Crystal	Symmetry	Functional	Volume [Å^3/atom]	measured
magnesium hydride	Pbca, orthorhombic	r2SCAN+rVV10	8.9	MgH2 (P42/mnm): volume 10.27 Å³/atom (diffraction)
PdRh2Se4	C2/m	r²SCAN	19.3	-